formula  symmetry  case  method  remark  result  experiment
HfZr2Ag  P4/mmm  +2% biaxial strain in the (110) plane  DFT (PBEsol)  -  density of states within about 0.2 eV of the Fermi level 0.796 states/eV per atom; mean Fermi velocity 2.695 10⁵ m/s; energy relative to the unstrained cell 5.915 meV/atom; mean in-plane stress, positive in tension 2.463 GPa  -
YLu2Cu3  P4/mmm  on the lattice of YLu2Au3  DFT (PBEsol)  -  density of states within about 0.2 eV of the Fermi level 0.539 states/eV per atom  -
HfSnPtTe6  P3m1, no. 156  at p = 4.5 GPa  HSE06+D3(BJ)  -  density of states within about 0.2 eV of the Fermi level 0.246 states/eV per atom  -
Pt2Si  I4/mmm  -  r2SCAN meta-GGA  -  density of states within about 0.2 eV of the Fermi level 0.238 states/eV per atom; mean Fermi velocity 11.06 10⁵ m/s; shear modulus (Hill average) 70.13 GPa; Young's modulus (Hill average) 190.8 GPa; elastic constant C11 315.4 GPa; elastic constant C12 218.1 GPa  -
Mg2Cd2ZnTe5  R3m, no. 160  -  DFT (PBEsol)  -  density of states within about 0.2 eV of the Fermi level 0.339 states/eV per atom  -
Hf2Cu2PbSiAs2  P-4m2, no. 115  in the Hf2Cu2GeSiAs2 lattice  DFT (PBEsol)  -  density of states within about 0.2 eV of the Fermi level 0.132 states/eV per atom; shear modulus (Hill average) 88.08 GPa; Young's modulus (Hill average) 226.1 GPa; elastic constant C11 299.6 GPa; elastic constant C12 148.3 GPa; elastic constant C13 117.3 GPa  -
Cu3InSn3Bi  Pmm2, no. 25  at p = 1.5 GPa  DFT (PBEsol)  doubtful: the k-mesh, or the interpolation on it, may be too coarse  density of states within about 0.2 eV of the Fermi level 0.357 states/eV per atom  -
Mn2AlB2 MAB phase  Cmmm, no. 65  +2% uniaxial strain parallel to [001]  r2SCAN meta-GGA  -  density of states within about 0.2 eV of the Fermi level 0.367 states/eV per atom; spin polarisation near the Fermi level 79.41 %; largest spin moment on one atom 0.551 μB; energy relative to the unstrained cell 5.061 meV/atom; uniaxial stress, positive in tension 8.226 GPa  unstrained Mn2AlB2 (Cmmm): ordered moment 0.71 μB (for Mn, at 1.6 K, by neutron diffraction)
Ti4Mn3Rh  P4/mmm, no. 123  -3% uniaxial strain parallel to [110]  DFT (PBEsol)  -  density of states within about 0.2 eV of the Fermi level 0.821 states/eV per atom; energy relative to the unstrained cell 7.109 meV/atom; uniaxial stress, positive in tension -5.782 GPa  -
FeNiCu2  P4mm  -  optPBE-vdW  -  density of states within about 0.2 eV of the Fermi level 0.714 states/eV per atom; mean Fermi velocity 3.666 10⁵ m/s; spin polarisation near the Fermi level -47.79 %; largest spin moment on one atom 2.575 μB; magnetocrystalline anisotropy (positive for an easy axis) 0.022 meV/atom; magnetocrystalline anisotropy per volume (positive for an easy axis) 0.296 MJ/m³  -
PdNi2  P-3m1, no. 164  (0001) in-plane biaxial strain of +1.5%  WC  -  density of states within about 0.2 eV of the Fermi level 1.641 states/eV per atom; mean Fermi velocity 2.554 10⁵ m/s; spin polarisation near the Fermi level -77.26 %; largest spin moment on one atom 0.774 μB  -
YC  P-6m2, no. 187  -  optB88-vdW  -  density of states within about 0.2 eV of the Fermi level 1.081 states/eV per atom; mean Fermi velocity 3.485 10⁵ m/s; energy relative to the Cmcm structure 290.8 meV/atom  -
MnP-type VS  -  -1.6% uniaxial strain parallel to [100]  r2SCAN meta-GGA  -  density of states within about 0.2 eV of the Fermi level 0.858 states/eV per atom  -
ZrGe  Pnma  at 2 GPa  r2SCAN meta-GGA  -  density of states within about 0.2 eV of the Fermi level 0.222 states/eV per atom  -
TiCoCuNi  F-43m, no. 216  in the TiCoCuAl lattice  DFT-LDA  -  density of states within about 0.2 eV of the Fermi level 0.969 states/eV per atom; mean Fermi velocity 2.003 10⁵ m/s; largest spin moment on one atom 0.000 μB  -
LaRuC2  Cmcm, no. 63  -  MS1  -  density of states within about 0.2 eV of the Fermi level 0.548 states/eV per atom  -
CdSnZnSe3  P3m1  -  rMS-RPBEl  -  density of states within about 0.2 eV of the Fermi level 0.113 states/eV per atom  -
white tin (Sn)  -  +1.2% uniaxial strain parallel to [001]  WC  -  density of states within about 0.2 eV of the Fermi level 0.474 states/eV per atom; mean Fermi velocity 12.63 10⁵ m/s  -
orthorhombic Ti3Sn  -  -  r2SCAN meta-GGA  -  density of states within about 0.2 eV of the Fermi level 0.888 states/eV per atom  -
Ag3Co3Al  R3m, no. 160  spin-polarized, FM  AM05  -  density of states within about 0.2 eV of the Fermi level 1.052 states/eV per atom; spin polarisation near the Fermi level -55.70 %; largest spin moment on one atom 1.713 μB  -
Ni4Cu2InGa  I4/mmm, no. 139  -  DFT (PBEsol)  -  density of states within about 0.2 eV of the Fermi level 0.326 states/eV per atom  -
Al5N3PAs  Imm2, no. 44  (010) in-plane biaxial strain of +0.5%  OFR2  -  density of states within about 0.2 eV of the Fermi level 0.034 states/eV per atom  -
V2NiRh  Cmcm  -  r2SCAN meta-GGA  -  density of states within about 0.2 eV of the Fermi level 0.977 states/eV per atom  -
ScNiAl2  Cmcm, no. 63  +1.2% uniaxial strain parallel to [100]  DFT (PBEsol)  -  density of states within about 0.2 eV of the Fermi level 0.458 states/eV per atom; energy relative to the unstrained cell 0.958 meV/atom; uniaxial stress, positive in tension 1.660 GPa  -